DFT results

LDA predicts that Ag2FeInO4 in C2/m has a largest local magnetic moment (spin contribution) of 3.630 μ_B.

HSE06 predicts that Sr2MnO2Cl2 in I4/mmm, no. 139 has a largest local magnetic moment (spin contribution) of 4.297 μ_B.

r²SCAN+rVV10 gives Fe2Ga2S5 in P-3m1, no. 164 (uniaxial [11-20] strain of -1.2%) (remark: not the ground state) a largest local magnetic moment (spin contribution) of 3.562 μ_B, a strain energy per atom of 0.327 meV per atom and a uniaxial stress (+ tensile, − compressive) of -1.262 GPa.

HSE06 gives BaRuF6 in R-3m, no. 166 a largest local magnetic moment (spin contribution) of 1.676 μ_B.

GGA-PBEsol gives CeZrPd2Sb2 in C2/m, no. 12 a largest local magnetic moment (spin contribution) of 0.700 μ_B.

r²SCAN+D3(BJ) predicts that Ba2V2Se2OF2 in I4/mmm, no. 139 (uniaxial [100] strain of -1.5%) (remark: not the ground state) has a largest local magnetic moment (spin contribution) of 2.348 μ_B, a strain energy per atom of 1.788 meV per atom and a uniaxial stress (+ tensile, − compressive) of -2.007 GPa.

HSE06 gives Mg2V3O8 in P63mc a largest local magnetic moment (spin contribution) of 0.851 μ_B.

TASK predicts that MnO in Cmc21, no. 36 has a largest local magnetic moment (spin contribution) of 4.491 μ_B. In experiments on MnO (Fm-3m), the ordered moment is 5 μB (for Mn, neutron diffraction).

DD-r²SCANH predicts that Li2ReBr6 in R-3, no. 148 (remark: not the ground state) has a largest local magnetic moment (spin contribution) of 2.320 μ_B.

revTPSS predicts that Cs2NaFeCl6 double perovskite (+1.5% [001]/[110] shear strain) has a largest local magnetic moment (spin contribution) of 1.136 μ_B. In the lab, unstrained Cs2NaFeCl6 (Fm-3m) shows an ordered moment of 3.4 μB (for Fe, 1.5 K, neutron powder diffraction).

HSE06 predicts that HfV2MoO6 in R3, no. 146 (remark: doubtful: the run may have ended in a false, metastable or unconverged electronic or spin state) has a largest local magnetic moment (spin contribution) of 2.435 μ_B.

GGA-PBEsol predicts that Cs2PuCl6 in P-3m1 (+2.4% biaxial strain in the (11-20) plane, other dimensions held) has a largest local magnetic moment (spin contribution) of 3.959 μ_B, a strain energy per atom of 2.967 meV per atom and an avg. in-plane stress (+ = tension) of 0.569 GPa.

LAK gives CaMoAsO6 in P312 a largest local magnetic moment (spin contribution) of 0.830 μ_B.

rVV10 gives 2H-VSe2 a largest local magnetic moment (spin contribution) of 0.938 μ_B.

mBEEF gives CoMnCr4Se8 in F-43m, no. 216 (remark: not the ground state) a largest local magnetic moment (spin contribution) of 4.370 μ_B.

M06-SX gives ZrVSe2Te2 in P2/m (on the lattice of ZrHfSe2Te2) a largest local magnetic moment (spin contribution) of 2.050 μ_B.